DFT results

Formula  Space group  Case  Functional  Remark  Computed band gap [eV]  experimental value
GeSi3  R3m  -1.5% biaxial strain in the (0001) plane  HSE06  -  0.99  -
MgCdW₂O₈  P2, no. 3  +2.4% uniaxial strain along [001]  HSE06@PBE  -  4.89  -
SbBN₂  P-3m1, no. 164  -  HSE06@PBE  -  2.43  -
rock-salt NaCl  Fm-3m, no. 225  -  GW (G₀W₀@PBE)  -  7.84  band gap = 9.1 eV
SnPt₂Te₆  -  two-dimensional crystal  GLLB-SC  -  0.67  -
SnSi₃Ge₄  Cm, no. 8  -  PBE  -  0.00  -
InMn₂AlSn₂  P4mm, no. 99  spins ferromagnetic  PBEsol  -  0.00  -
Cu₄InGa₃O₈  P-3m1, no. 164  -2% biaxial strain in the (10-10) plane  optB88-vdW  -  0.80  -
β-Li2TiO3  C2/c  -1% biaxial strain in the (100) plane  PBEsol  -  3.04  -
zinc-blende GaN  -  -1.5% uniaxial strain along [111]  HSE06@PBE  -  2.75  unstrained GaN (zincblende, F-43m): band gap = 3.3 eV (0 K)
β-Sn₃N₄  -  -3% biaxial strain in the (0001) plane  HSEsol  -  1.53  unstrained Sn3N4 (Fd-3m): band gap = 1.6 eV (powder, soft X-ray absorption and emission spectroscopy)
orthorhombic antiperovskite Ca₃NAs  -  +1.5% biaxial strain in the (010) plane, other dimensions held  mBJ  -  1.67  -
B2 PtAl  -  -0.75% biaxial strain in the (001) plane  PBE  -  0.00  unstrained PtAl (P213): band gap = 0 eV (a metal, no gap)
GeSiO₄  Cmmm, no. 65  -  PBE  -  2.60  -
tetragonal PbTiO₃  P4mm, no. 99  +1% biaxial strain in the (001) plane  GW (G₀W₀@LDA)  -  3.15  -
Ba₃ZrOsO₇  I4mm, no. 107  on the lattice of Sr3ZrOsO7  HSE06  -  0.00  -
GaAlBN₃  P3m1, no. 156  -  PBEsol  -  3.10  -
Cs₂Sr₂Cl₃Br₃  P-4m2, no. 115  -  PBEsol  -  4.50  -
Se  P3₁21, no. 152  -  r2SCAN+D3(BJ)  doubtful: it relaxed to a cell whose proportions differ from the given one's by over 8%  1.10  band gap = 1.84 eV (gray, helical chains)
KCaCO₃F  P-6m2, no. 187  -  PBE  -  4.39  -
H₂TaNbO₆  R3, no. 146  -  HSE06@PBE  -  4.13  -
NaAgCl2  P-3m1  -0.75% biaxial strain in the (0001) plane  HSE06@PBE  -  3.10  -
Sn₄S₅Se₃  Cm, no. 8  Cm order with 54% unlike pairs  HSE06@PBE  -  1.27  SnS1.25Se0.75 (alloy, P-3m1): optical gap = 1.71 eV (300 K, piezoreflectance)
antifluorite Li₂O  -  -  MS2  -  5.26  band gap = 8.0 eV
ZrTiN₂  P4/mmm, no. 123  -1% biaxial strain in the (110) plane  PBE  -  0.00  -
RbBe2BO3F2  R32  on the lattice of CsBe2BO3F2  PBEsol  -  5.66  unstrained RbBe2BO3F2 (R32): optical gap = 8.18 eV (UV absorption edge)
Al₂TaBiO₈  P2, no. 3  -  WC  -  1.58  -
SnGeO₄  Cmmm, no. 65  -  PBE  -  0.63  -
SiGeC₄As₈  P-43m, no. 215  -  HSE06  -  0.00  -
In₃PAs₂  P3m1, no. 156  P3m1 order with 33% unlike pairs  PBEsol  -  0.00  In3PAs2 (alloy, F-43m): band gap = 0.7 eV (0 K, transmission edge and photoluminescence)
W3Mo2N5  Cm  +1% biaxial strain in the (100) plane  LAK  -  0.00  -
PbZrO₃  P4mm, no. 99  -1.5% biaxial strain in the (001) plane  HSE06@PBE  -  3.21  -